Simulation summary

When zinc titanium fluoride (ZnTiF₆) [R3̄] is calculated with PET-OMat-S (machine-learned potential), the cell volume per atom is 14.5 Å3/atom.
Measurements on NaInSe2 (R-3m) find a volume of 23.79 Å³/atom (diffraction). When sodium indium selenide (NaInSe₂) [R3̄m] is calculated with PET-OMat-S (machine-learned potential), the cell volume per atom is 25.0 Å3/atom.
When ordered In₀.₂₅Al₀.₇₅P₀.₅As₀.₅ [P4̄m2] (uniaxial strain ε = -1% along [110]) is calculated with GFN1-xTB (tight binding), the cell volume per atom is 22.8 Å3/atom.
Measurements on NiSi (Pnma) find a volume of 12.09 Å³/atom (diffraction). When nickel silicide (NiSi) [Pmmn] is calculated with LDA, the cell volume per atom is 11.0 Å3/atom.
We ran r2SCAN+rVV10 on ordered InP₀.₂Sb₀.₈ [I4̄] and found that its cell volume per atom is 32.6 Å3/atom.
We ran AM05 on chalcopyrite ZnSnN₂ and found that its cell volume per atom is 13.6 Å3/atom.
We ran PBEsol on the Zr-Sc-Ru-Pd compound Zr₃Sc₃Ru₂Pd₄ [I4/mmm] and found that its cell volume per atom is 17.3 Å3/atom.
Experiment gives CdS (P63mc) a volume of 25.12 Å³/atom (diffraction). We ran r2SCAN+D3(BJ)-ATM on hexagonal CdS and found that its cell volume per atom is 25.1 Å3/atom.
In experiments on unstrained NiWO4 (P2/c), the volume is 10.65 Å³/atom (diffraction). When nickel tungsten oxide (NiWO₄) [P2/c] (biaxial ε_∥ = -2%, (001) plane) is calculated with SevenNet-0 (machine-learned potential) (remark: not the ground state), the cell volume per atom is 11.0 Å3/atom.
Experiment gives unstrained BaZnTe2O7 (Ama2) a volume of 14.12 Å³/atom (296 K, diffraction). We ran r2SCAN+D3(BJ)+SOC on BaZnTe₂O₇ [Ama2] (biaxial ε_∥ = -3%, (001) plane) and found that its cell volume per atom is 13.4 Å3/atom.
We ran r2SCAN+D3(BJ) on Al₂PAsO₈ [Cmmm] and found that its cell volume per atom is 8.4 Å3/atom.
Experiment gives BeO (P63mc) at ambient pressure a volume of 6.90 Å³/atom (diffraction). We ran PBEsol+D3(BJ) on beryllium oxide (BeO) [Pm3̄n] (under 10 GPa pressure) and found that its cell volume per atom is 8.0 Å3/atom.